C6H16Cl6N4O4Re (P-1): theory against experiment

Volume: calculated: r²SCAN+rVV10 11.45 Å³/atom | measured: 11.73 Å³/atom (100 K, diffraction)